First-principles data

compound; symmetry; case; theory; volume [Å³/atom]; lab value
CoPtPd2Si5; P3m1; +3% uniaxial strain along [0001]; HSE06; 15; -
In3Cu2Co2Sb3; P3m1, #156; -; optPBE-vdW; 20; -
CaIrO3; P6322; -; CHGNet 0.3.0 (machine-learned potential); 14; CaIrO3 (Cmcm): volume 11.30 Å³/atom (100 K, diffraction)
HfZrSeO5; Pm, #6; ε_[010] = -1.5%, uniaxial; r2SCAN+D3(BJ); 13; -
C14H14N4O4; P-1, #2; +3% isotropic strain within the (001) plane; r2SCAN+rVV10; 9; unstrained C14H14N4O4 (P-1): volume 9.93 Å³/atom (298 K, diffraction)
HgGaCl4; P-1, #2; ε_[100] = -2.4%, uniaxial; LDA; 24; -
Au8Mg3; C2/m, #12; -; PBEsol; 17; -
Cs4WO5; I4, #79; -; HSE06; 24; -